Calculated properties

Hf2CSe (P63/mmc) / SevenNet-0 (machine-learned potential) / arithmetic mean of the Voigt and Reuss shear moduli: 73.81 GPa / E_Hill: 190.1 GPa / single-crystal elastic constant C11: 240.6 GPa / single-crystal elastic constant C12: 85.73 GPa / single-crystal elastic constant C13: 102.3 GPa / single-crystal elastic constant C33: 286.7 GPa
In4Al2P3Sb3 (P3m1) / PBEsol / arithmetic mean of the Voigt and Reuss shear moduli: 27.11 GPa / E_Hill: 70.09 GPa / single-crystal elastic constant C11: 97.04 GPa / single-crystal elastic constant C12: 39.00 GPa / single-crystal elastic constant C13: 31.67 GPa / single-crystal elastic constant C33: 107.8 GPa
Ag2B (Immm) / PET-MAD-S 1.6 (machine-learned potential) / arithmetic mean of the Voigt and Reuss shear moduli: 21.89 GPa / E_Hill: 61.25 GPa / highest Γ-point phonon frequency of the simulation cell: 300.1 1/cm / ν_H: 0.399 / speed of sound (longitudinal, polycrystalline): 3.902 km/s / transverse sound velocity v_t of the polycrystalline aggregate: 1.601 km/s
MgAl2Se4 (I-4) / PET-MAD-S 1.6 (machine-learned potential) / arithmetic mean of the Voigt and Reuss shear moduli: 21.92 GPa / E_Hill: 55.22 GPa / single-crystal elastic constant C11: 55.70 GPa / single-crystal elastic constant C12: 23.81 GPa / single-crystal elastic constant C13: 32.51 GPa / single-crystal elastic constant C33: 56.91 GPa
Ga4P2AsSb (I-4) / GFN1-xTB (tight binding) / arithmetic mean of the Voigt and Reuss shear moduli: 31.69 GPa / E_Hill: 81.40 GPa / single-crystal elastic constant C11: 92.16 GPa / single-crystal elastic constant C12: 47.70 GPa / single-crystal elastic constant C13: 48.66 GPa / single-crystal elastic constant C33: 91.71 GPa
Gd3C (Immm) / PET-OMat-S (machine-learned potential) / arithmetic mean of the Voigt and Reuss shear moduli: 23.60 GPa / E_Hill: 59.87 GPa / ν_H: 0.268 / speed of sound (longitudinal, polycrystalline): 3.126 km/s / transverse sound velocity v_t of the polycrystalline aggregate: 1.760 km/s / Debye temperature derived from elastic moduli: 195.9 K
Al3BN2P2 (Pm) / PET-OMat-S (machine-learned potential) / arithmetic mean of the Voigt and Reuss shear moduli: 74.62 GPa / E_Hill: 187.8 GPa / ν_H: 0.258 / speed of sound (longitudinal, polycrystalline): 9.000 km/s / transverse sound velocity v_t of the polycrystalline aggregate: 5.140 km/s / Debye temperature derived from elastic moduli: 716.8 K
Rb2GaScO4 (P2/m) / MACE-MPA-0 (machine-learned potential) / arithmetic mean of the Voigt and Reuss shear moduli: 49.99 GPa / E_Hill: 127.4 GPa / ν_H: 0.274 / speed of sound (longitudinal, polycrystalline): 5.660 km/s / transverse sound velocity v_t of the polycrystalline aggregate: 3.159 km/s / Debye temperature derived from elastic moduli: 429.6 K
ZnCd2HgSe4 (Cm) / Stillinger-Weber (force field) / arithmetic mean of the Voigt and Reuss shear moduli: 27.78 GPa / E_Hill: 71.65 GPa / highest Γ-point phonon frequency of the simulation cell: 302.5 1/cm / CdHgSe2–ZnCdSe2 mixing energy (Cm endmembers as reference): 5.081 meV per atom / ν_H: 0.290 / speed of sound (longitudinal, polycrystalline): 3.853 km/s
WMo2Ta (P4/mmm) / PET-OMAD-S (machine-learned potential) / arithmetic mean of the Voigt and Reuss shear moduli: 91.61 GPa / E_Hill: 244.7 GPa / single-crystal elastic constant C11: 405.7 GPa / single-crystal elastic constant C12: 171.6 GPa / single-crystal elastic constant C13: 169.0 GPa / single-crystal elastic constant C33: 399.2 GPa
Hf2Ta2CN2 (Imm2) / PET-OMat-S (machine-learned potential) / arithmetic mean of the Voigt and Reuss shear moduli: 145.6 GPa / E_Hill: 364.0 GPa / ν_H: 0.250 / speed of sound (longitudinal, polycrystalline): 5.576 km/s / transverse sound velocity v_t of the polycrystalline aggregate: 3.219 km/s / Debye temperature derived from elastic moduli: 454.7 K
CoFe2Cu2 (P2/m) / PET-OMat-S (machine-learned potential) / arithmetic mean of the Voigt and Reuss shear moduli: 62.69 GPa / E_Hill: 166.5 GPa / highest Γ-point phonon frequency of the simulation cell: 275.9 1/cm / ν_H: 0.328 / speed of sound (longitudinal, polycrystalline): 5.358 km/s / transverse sound velocity v_t of the polycrystalline aggregate: 2.712 km/s
Zr3CN2 (P-3m1) / PET-OMAD-S (machine-learned potential) / arithmetic mean of the Voigt and Reuss shear moduli: 144.1 GPa / E_Hill: 357.3 GPa / single-crystal elastic constant C11: 412.3 GPa / single-crystal elastic constant C12: 127.1 GPa / single-crystal elastic constant C13: 150.4 GPa / single-crystal elastic constant C33: 380.8 GPa
B2 PdAl (Pm-3m) / PET-OMAD-S (machine-learned potential) / arithmetic mean of the Voigt and Reuss shear moduli: 53.39 GPa / E_Hill: 143.5 GPa / single-crystal elastic constant C11: 190.7 GPa / single-crystal elastic constant C12: 134.9 GPa / single-crystal elastic constant C44: 82.29 GPa / ν_H: 0.344
chalcopyrite magnesium silicon arsenide / r2SCAN / arithmetic mean of the Voigt and Reuss shear moduli: 32.60 GPa / E_Hill: 84.03 GPa / single-crystal elastic constant C11: 106.7 GPa / single-crystal elastic constant C12: 46.20 GPa / single-crystal elastic constant C13: 54.62 GPa / single-crystal elastic constant C33: 77.60 GPa
herzenbergite (tin monosulfide), at 4.5 GPa / PBEsol / arithmetic mean of the Voigt and Reuss shear moduli: 35.81 GPa / E_Hill: 91.02 GPa / ν_H: 0.271 / speed of sound (longitudinal, polycrystalline): 4.422 km/s / transverse sound velocity v_t of the polycrystalline aggregate: 2.479 km/s / Debye temperature derived from elastic moduli: 295.5 K [experiment: SnS (Pnma) at ambient pressure: shear modulus 14.5 GPa (ultrasonic pulse echo), Young's modulus 39.6 GPa (ultrasonic pulse echo), Poisson's ratio 0.251 (polycrystal, 97% dense, ultrasonic longitudinal and transverse speeds), longitudinal speed of sound 3715 m/s (ultrasonic pulse echo), transverse speed of sound 1701 m/s (ultrasonic pulse echo); SnS (orthorhombic, Pnma) at ambient pressure: Debye temperature 270 K (80 K)]
CaNi2GaSi (I4mm) / PET-OMat-S (machine-learned potential) / arithmetic mean of the Voigt and Reuss shear moduli: 30.51 GPa / E_Hill: 81.91 GPa / single-crystal elastic constant C11: 134.8 GPa / single-crystal elastic constant C12: 36.27 GPa / single-crystal elastic constant C13: 81.10 GPa / single-crystal elastic constant C33: 124.5 GPa
Ga2SeI4 (I4/mmm) / PET-OMAD-S (machine-learned potential) / arithmetic mean of the Voigt and Reuss shear moduli: 8.68 GPa / E_Hill: 22.36 GPa / single-crystal elastic constant C11: 46.93 GPa / single-crystal elastic constant C12: 8.64 GPa / single-crystal elastic constant C13: 4.66 GPa / single-crystal elastic constant C33: 32.13 GPa
Y2NiGa (P4/mmm) / MACE-MPA-0 (machine-learned potential) / arithmetic mean of the Voigt and Reuss shear moduli: 34.92 GPa / E_Hill: 89.71 GPa / single-crystal elastic constant C11: 112.6 GPa / single-crystal elastic constant C12: 43.00 GPa / single-crystal elastic constant C13: 52.20 GPa / single-crystal elastic constant C33: 104.8 GPa
Nb4V2C3 (P31m) / SevenNet-l3i5 (machine-learned potential) / arithmetic mean of the Voigt and Reuss shear moduli: 69.51 GPa / E_Hill: 185.6 GPa / single-crystal elastic constant C11: 271.6 GPa / single-crystal elastic constant C12: 110.5 GPa / single-crystal elastic constant C13: 152.1 GPa / single-crystal elastic constant C33: 335.0 GPa
InGaB2As4 (Amm2) / PET-MAD-S 1.6 (machine-learned potential) / arithmetic mean of the Voigt and Reuss shear moduli: 53.45 GPa / E_Hill: 132.7 GPa / ν_H: 0.241 / Vickers hardness (empirical model): 8.071 GPa / speed of sound (longitudinal, polycrystalline): 5.348 km/s / transverse sound velocity v_t of the polycrystalline aggregate: 3.122 km/s
Ta2NiAl3 (P63/mmc) / SevenNet-l3i5 (machine-learned potential) / arithmetic mean of the Voigt and Reuss shear moduli: 76.83 GPa / E_Hill: 197.9 GPa / single-crystal elastic constant C11: 248.8 GPa / single-crystal elastic constant C12: 98.06 GPa / single-crystal elastic constant C13: 98.11 GPa / single-crystal elastic constant C33: 319.4 GPa
SnPtO4 (P2/m) / MACE-MPA-0 (machine-learned potential) (remark: doubtful) / arithmetic mean of the Voigt and Reuss shear moduli: 72.03 GPa / E_Hill: 189.9 GPa / ν_H: 0.318 / speed of sound (longitudinal, polycrystalline): 5.579 km/s / transverse sound velocity v_t of the polycrystalline aggregate: 2.881 km/s / Debye temperature derived from elastic moduli: 418.9 K
TaNb5C6 (P-6) / PET-OMAD-S (machine-learned potential) / arithmetic mean of the Voigt and Reuss shear moduli: 116.3 GPa / E_Hill: 304.1 GPa / highest Γ-point phonon frequency of the simulation cell: 756.6 1/cm / ν_H: 0.308 / speed of sound (longitudinal, polycrystalline): 7.102 km/s / transverse sound velocity v_t of the polycrystalline aggregate: 3.744 km/s
TiVBr6 (P-31m) / PET-OMat-S+D3(BJ) (machine-learned potential) / arithmetic mean of the Voigt and Reuss shear moduli: 7.64 GPa / E_Hill: 19.61 GPa / single-crystal elastic constant C11: 25.09 GPa / single-crystal elastic constant C12: 5.76 GPa / single-crystal elastic constant C13: 5.48 GPa / single-crystal elastic constant C33: 63.01 GPa
In3Al3As4Sb2 (Cm) / PET-OMat-S (machine-learned potential) / arithmetic mean of the Voigt and Reuss shear moduli: 26.34 GPa / E_Hill: 67.30 GPa / ν_H: 0.277 / Vickers hardness (empirical model): 3.978 GPa / speed of sound (longitudinal, polycrystalline): 4.271 km/s / transverse sound velocity v_t of the polycrystalline aggregate: 2.371 km/s
Ca4CdAs (P4/mmm) / PET-OMat-S (machine-learned potential) / arithmetic mean of the Voigt and Reuss shear moduli: 11.21 GPa / E_Hill: 29.66 GPa / single-crystal elastic constant C11: 38.45 GPa / single-crystal elastic constant C12: 30.34 GPa / single-crystal elastic constant C13: 15.41 GPa / single-crystal elastic constant C33: 51.62 GPa
MgHg3SeTe2S (Pm) / PET-OMat-S (machine-learned potential) / arithmetic mean of the Voigt and Reuss shear moduli: 13.14 GPa / E_Hill: 35.24 GPa / ν_H: 0.341 / speed of sound (longitudinal, polycrystalline): 2.910 km/s / transverse sound velocity v_t of the polycrystalline aggregate: 1.429 km/s / Debye temperature derived from elastic moduli: 150.4 K
Ca2CdSeO6 (R-3) / PBEsol / arithmetic mean of the Voigt and Reuss shear moduli: 41.03 GPa / E_Hill: 111.1 GPa / ν_H: 0.353 / speed of sound (longitudinal, polycrystalline): 5.960 km/s / transverse sound velocity v_t of the polycrystalline aggregate: 2.838 km/s
MnMoF6 (R-3) / PET-OMat-S (machine-learned potential) / arithmetic mean of the Voigt and Reuss shear moduli: 12.31 GPa / E_Hill: 28.50 GPa / single-crystal elastic constant C11: 30.28 GPa / single-crystal elastic constant C12: -7.25 GPa / single-crystal elastic constant C13: 14.86 GPa / single-crystal elastic constant C33: 44.23 GPa
Sc2LaBiO6 (Cc) / r2SCAN / arithmetic mean of the Voigt and Reuss shear moduli: 66.89 GPa / E_Hill: 168.5 GPa / highest Γ-point phonon frequency of the simulation cell: 689.4 1/cm / ScBiO3–ScLaO3 mixing energy (Cc endmembers as reference): 13.15 meV per atom / ν_H: 0.260 / speed of sound (longitudinal, polycrystalline): 5.629 km/s
MgScYAl (F-43m) / PET-OMAD-S (machine-learned potential) / arithmetic mean of the Voigt and Reuss shear moduli: 33.89 GPa / E_Hill: 84.46 GPa / single-crystal elastic constant C11: 74.01 GPa / single-crystal elastic constant C12: 46.14 GPa / single-crystal elastic constant C44: 60.52 GPa / ν_H: 0.246